DFT results

Compound & Symmetry & System & Functional & Remark & Result & lab value \\
\hline
Au$_2$BaSi$_2$ & Fmmm, orthorhombic & - & TM & - & density of electronic states g(E) within roughly 0.4 eV on either side of the Fermi level 0.369 states/eV per atom & - \\
ZrTeSe$_2$S$_2$ & P-1, triclinic & - & r2SCAN & - & harmonic mean of the directional hole effective masses 0.216 m_0 & - \\
SnBaSb$_2$O$_8$ & P-3m1, trigonal & - & PBEsol & - & C$_{44}$ 10.98 GPa; Poisson's ratio (Hill) 0.352; longitudinal wave speed c$_L$ in a polycrystal 4.210 km/s; transverse acoustic velocity v$_T$ in polycrystalline form 2.010 km/s; Debye temperature derived from elastic moduli 257.8 K & - \\
Zn$_2$CdSeTe$_2$ & P2, monoclinic & uniaxial strain ∥ [010]: +2.4%, transverse dimensions constant & SCAN+rVV10 & - & elastic strain energy 3.823 meV/atom; σ (uniaxial, tension positive) 2.162 GPa & - \\
Cu$_3$MgPd$_2$ & P4/mmm, tetragonal & - & r²SCAN+SOC & - & volume per atom 13.7 Å³/atom & - \\
Bi$_2$Sr$_3$S$_4$Te$_2$ & R-3m, rhombohedral & - & rVV10 & - & lowest optical phonon frequency at Γ (imaginary shown as negative) 22.42 cm^-1 & - \\
2H-NbSe$_2$ & - & - & r²SCAN+rVV10 & without LO-TO splitting & maximum zone-center phonon frequency (no LO-TO splitting) 300 cm^-1 & - \\
GaAgSSe & I2$_1$2$_1$2$_1$, orthorhombic & - & PBEsol & - & lowest optical phonon frequency at Γ (imaginary shown as negative) 11.58 cm^-1 & - \\
NiSbAs & Pmn21 & - & LDA & - & density of electronic states g(E) within roughly 0.2 eV on either side of the Fermi level 0.423 states/eV per atom & - \\
SrSbAs$_2$ & C2/m, monoclinic & - & r²SCAN+D3(BJ) & doubtful: the gap is so narrow that the bands may be inverted & harmonic mean of the directional hole effective masses 0.404 m_0 & - \\
ZnYP & P-6m2, hexagonal & lattice parameters set to YCuP values & PBEsol & - & average nearest-neighbor distance 2.490 Å; mean distance between the zinc site and the 3 closest atoms 2.248 Å & - \\
CuAlBr4 & I-4 & - & PET-OMAD-S+D3(BJ) (machine-learned potential) & - & C$_{44}$ 16.86 GPa; Poisson's ratio (Hill) 0.260; longitudinal wave speed c$_L$ in a polycrystal 2.715 km/s; transverse acoustic velocity v$_T$ in polycrystalline form 1.546 km/s; Debye temperature derived from elastic moduli 173.4 K & - \\
SnSrTl$_2$Te$_4$ & I-42m, tetragonal & - & r2SCAN & doubtful & electron band mass 0.47 m_0 & - \\
Ni$_3$Cu$_3$Li$_2$ & Fmmm, orthorhombic & - & r2SCAN & - & calculated energy gap 0.00 eV & - \\
Ta$_2$La$_4$Na$_2$S$_{11}$O & P1, triclinic & - & r2SCAN & - & nearest-neighbor distance averaged over S atoms 2.466 Å & - \\
BeZnSn2As4 & I-4 & - & PBEsol & - & harmonic mean of the directional hole effective masses 0.079 m_0; Hill shear modulus 37.34 GPa; Young's modulus (Voigt–Reuss–Hill average) 93.79 GPa; C$_{11}$ 97.01 GPa; C$_{12}$ 48.15 GPa & - \\
W$_2$NiCoSb$_4$ & P-3m1, trigonal & - & PBEsol & - & ΔE$_f$ 0.19 eV per atom & - \\
NbLaO$_4$ & Cmc2$_1$, orthorhombic & - & SevenNet-0 (machine-learned potential) & - & volume per atom 14.2 Å³/atom & NbLaO4 (C2/c): volume 13.95 Å³/atom (diffraction) \\
HfTiNbCu & P4mm & - & PBEsol & - & mass density 9.571 g/cm³; average nearest-neighbor distance 2.750 Å; unit cell dimension a 3.256 Å; c lattice constant 6.263 Å; mean distance between the copper site and the 14 closest atoms 2.958 Å & - \\
SnInMg$_6$ & P-6m2, hexagonal & - & PBEsol & - & bulk modulus 44 GPa & - \\
Ga$_2$Sb & P6$_3$/mmc, hexagonal & +2.4% uniaxial deformation along [0001] & PBEsol & - & volume per atom 21.6 Å³/atom & - \\
ordered W$_{0.5}$Mo$_{0.5}$O$_3$ & R3m, rhombohedral & +2% uniaxial deformation along [0001] & r2SCAN & - & elastic strain energy 2.578 meV/atom; σ (uniaxial, tension positive) 2.943 GPa & - \\
9R-ZnS & R3m, rhombohedral & - & r2SCAN & - & highest Gamma-point phonon wavenumber of the calculated cell 339.3 cm^-1 & - \\
PdGa7 & Fm-3m & - & HSE06 & - & calculated energy gap 0.00 eV & - \\
Al$_4$Ir$_5$RuMo$_2$ & I4/mmm, tetragonal & +0.8% uniaxial deformation along [100] & PET-MAD-S 1.6 (machine-learned potential) & without LO-TO splitting & maximum zone-center phonon frequency (no LO-TO splitting) 390 cm^-1 & - \\
CsYCdCl6 & P312 & - & vdW-DF3-opt2 & without LO-TO splitting & maximum zone-center phonon frequency (no LO-TO splitting) 259 cm^-1 & - \\
In$_4$Rh$_3$ & Cmmm, orthorhombic & - & PBEsol & - & ΔE$_f$ -0.40 eV per atom & - \\
LuTiNO2 & I212121 & - & PBEsol & - & electron band mass 0.70 m_0 & - \\
Ga$_2$O$_3$ & R-3, rhombohedral & - & r2SCAN & without LO-TO splitting & maximum zone-center phonon frequency (no LO-TO splitting) 691 cm^-1 & Ga2O3 (β, C2/m): highest zone-centre phonon 763 cm⁻¹ (298 K, Ag(10), highest Raman-active mode) \\
Cu$_2$ZnSiS$_4$ & Pmn2$_1$, orthorhombic & - & SevenNet-l3i5 (machine-learned potential) & - & lowest optical phonon frequency at Γ (imaginary shown as negative) 60.56 cm^-1 & - \\
Cu2Ge & Fm-3m & - & PET-OMat-S (machine-learned potential) & - & lowest optical phonon frequency at Γ (imaginary shown as negative) 140.4 cm^-1 & - \\
ordered ZnSiP$_{0.5}$Sb$_{1.5}$ & C2, monoclinic & - & HSE06 & - & mean distance between the zinc site and the 4 closest atoms 2.583 Å & - \\